Task: estimate the r²SCAN result for SrDyF₅ in No. 15.
Answer: cell volume per atom 13.5 Å3/atom

Q: What does r²SCAN give for SrIr₂Sn₂ in No. 139?
A: The cell volume per atom is 22.6 Å3/atom.

Q: What does r²SCAN give for Sc₆SbAs₃P₂ in No. 12?
A: The cell volume per atom is 20.7 Å3/atom.

Task: estimate the r²SCAN result for LaMnRhP2 in I-4m2.
Answer: cell volume per atom 17.9 Å3/atom

Task: estimate the r²SCAN result for Ti2NiRh5 in Pbam.
Answer: cell volume per atom 13.6 Å3/atom

Q: What does r²SCAN give for MgFeNi2C in P4/mmm?
A: The cell volume per atom is 11.1 Å3/atom.

Q: What does r2SCAN+rVV10 give for Cs4LiCa3Br12 in Im-3m?
A: The cell volume per atom is 34.9 Å3/atom.

Task: estimate the r²SCAN result for Mg2Ni3Si5 in Cmc21.
Answer: cell volume per atom 13.5 Å3/atom

Q: What does r2SCAN+rVV10 give for Ba₂AgAs₃ in No. 69?
A: The cell volume per atom is 28.2 Å3/atom.

Q: What does r2SCAN+rVV10 give for Rb₃TeF in No. 221?
A: The cell volume per atom is 32.7 Å3/atom.

Task: estimate the r2SCAN+rVV10 result for Na2YNpTe4 in P2/m.
Answer: cell volume per atom 32.0 Å3/atom

Task: estimate the r2SCAN+rVV10 result for As2S3 in C2/m.
Answer: cell volume per atom 21.8 Å3/atom
Measurements on As2S3 (P21/c) find a volume of 23.38 Å³/atom (diffraction).

Q: What does r²SCAN give for BaMg₆ in No. 62?
A: The cell volume per atom is 27.8 Å3/atom.

Task: estimate the r2SCAN+rVV10 result for HI in C2/c.
Answer: cell volume per atom 27.8 Å3/atom
Measurements on HI (C2/c) find a volume of 28.91 Å³/atom (diffraction).

Q: What does r²SCAN give for Y8P4S3 in C2/m?
A: The cell volume per atom is 23.3 Å3/atom.

Q: What does r²SCAN give for double perovskite barium indium tantalate?
A: The cell volume per atom is 14.3 Å3/atom.

Task: estimate the r2SCAN+rVV10 result for ordered RuTe₀.₅Se₁.₅ in No. 6.
Answer: cell volume per atom 21.0 Å3/atom

Task: estimate the r²SCAN result for Ni₂GaSi in No. 123.
Answer: cell volume per atom 11.4 Å3/atom

Q: What does r2SCAN+rVV10 give for C₂₀H₁₂Cd₃N₂O₁₂ in No. 2?
A: The cell volume per atom is 9.7 Å3/atom.

Q: What does r²SCAN give for ordered Ba₀.₇₅Sr₀.₀₅Ca₀.₂ in No. 123?
A: The cell volume per atom is 60.6 Å3/atom.

Q: What does r2SCAN+rVV10 give for Tl₃CeY₃Se₈ in No. 166?
A: The cell volume per atom is 30.4 Å3/atom.

Task: estimate the r2SCAN+rVV10 result for Tl₂BiSbSe₄ in No. 74.
Answer: cell volume per atom 28.6 Å3/atom

Task: estimate the r²SCAN result for Y₂Ir₃PtSi₄ in No. 115.
Answer: cell volume per atom 16.7 Å3/atom

Task: estimate the r²SCAN result for Ba2Pt3IrO12 in C2/m.
Answer: cell volume per atom 13.7 Å3/atom

Q: What does r2SCAN+U give for LiV₃O(PO₄)₃ in No. 11?
A: The cell volume per atom is 11.9 Å3/atom.

Q: What does r2SCAN+rVV10 give for NiPS4 in P-1?
A: The cell volume per atom is 24.1 Å3/atom.

Task: estimate the r²SCAN result for Na2SnGeO5 in P4/nmm.
Answer: cell volume per atom 13.1 Å3/atom

Task: estimate the r²SCAN result for PdSn₂ in No. 225.
Answer: cell volume per atom 22.7 Å3/atom
Measurements on PdSn2 (I41/acd) find a volume of 21.37 Å³/atom (diffraction).

Task: estimate the r²SCAN result for Au2ZnGa2 in P63/mmc.
Answer: cell volume per atom 18.6 Å3/atom

Task: estimate the r2SCAN+rVV10 result for Na6MoAs4 in P63mc.
Answer: cell volume per atom 24.7 Å3/atom

Q: What does r²SCAN give for HgScPuO6 in P-31c?
A: The cell volume per atom is 13.8 Å3/atom.

Task: estimate the r2SCAN+rVV10 result for K2Cu2PdCl6 in C2/m.
Answer: cell volume per atom 23.6 Å3/atom